Calculated properties

orthorhombic CsO$_{3}$Cl [Pmn2$_{1}$, no. 31], +4.5% equibiaxial strain in (100) by HSE06@PBE => calculated direct gap E$_{g}$,dir 7.111 eV
hexagonal MoSeTe [P$\bar{6}$m2, no. 187], -3% equibiaxial strain in (0001) by B3LYP => calculated direct gap E$_{g}$,dir 1.737 eV
orthorhombic ordered Ga$_{0.5}$Al$_{0.5}$N [Pmn2$_{1}$, no. 31] by HSE06@PBE => calculated direct gap E$_{g}$,dir 4.035 eV
trigonal ordered MoS$_{0.5}$Se$_{1.5}$ [P3m1, no. 156] by GLLB-SC => calculated direct gap E$_{g}$,dir 1.472 eV
ScSbTe3, sheet by HSE06 => calculated direct gap E$_{g}$,dir 1.333 eV
orthorhombic NbVO$_{5}$ [Pnma, no. 62], +3.6% equibiaxial strain in (001) by GGA-PBEsol => calculated direct gap E$_{g}$,dir 1.869 eV
wurtzite aluminium antimonide [P6$_{3}$mc, no. 186], +2.4% equibiaxial strain in (0001), other strain components zero by PW91 => calculated direct gap E$_{g}$,dir 0.752 eV; vs measured: unstrained AlSb (zincblende, F-43m): smallest direct gap 2.3 eV (0 K, at zone centre)
hexagonal MgSnSSe [P$\bar{6}$m2, no. 187] by r²SCANh => calculated direct gap E$_{g}$,dir 1.254 eV
tetragonal zirconium oxide, +1.5% equibiaxial strain in (110) by HSE06@PBE => calculated direct gap E$_{g}$,dir 6.066 eV; vs measured: ZrO2 (tetragonal, P42/nmc): smallest direct gap 5.87 eV (film, nanostructure, 5 nm layers in Al2O3 nanolaminate, Al2O3 absorption subtracted, optical transmission and reflection)
CsAuBr2Cl [Cm], +2% biaxial strain in the (100) plane by HSE06@PBE => calculated direct gap E$_{g}$,dir 0.898 eV
rock salt zinc(II) oxide [Fm$\bar{3}$m, no. 225], +1.6% equibiaxial strain in (001), other strain components zero by GW (G0W0@LDA) => calculated direct gap E$_{g}$,dir 3.444 eV; vs measured: unstrained ZnO (hexagonal, P63mc): band gap 3.35 eV
orthorhombic PbAl$_{2}$HfO$_{6}$ [Imm2, no. 44], -1% equibiaxial strain in (010) by HSE06@PBE => calculated direct gap E$_{g}$,dir 4.712 eV
BaSrTi2O6 [P4/mmm], -2.4% uniaxial strain along [100] by RPBE => calculated direct gap E$_{g}$,dir 1.726 eV; vs measured: BaSrTi2O6 (alloy, Pm-3m): smallest direct gap 3.96 eV (film, optical transmittance)
PbBr2 [Cmce], -0.5% biaxial strain in the (001) plane by rev-vdW-DF2 => calculated direct gap E$_{g}$,dir 2.486 eV; vs measured: unstrained PbBr2 (Pnma): optical gap 3.97 eV (8 K, polarized reflectance)
beta-beryllia by PBE+D3(BJ) => calculated direct gap E$_{g}$,dir 7.292 eV; vs measured: BeO (wurtzite, P63mc): band gap 10.6 eV
CuAu-type In$_{0.5}$Ga$_{0.5}$As by HSE06 => calculated direct gap E$_{g}$,dir 0.672 eV; vs measured: In0.5Ga0.5As (alloy, F-43m): band gap 0.81 eV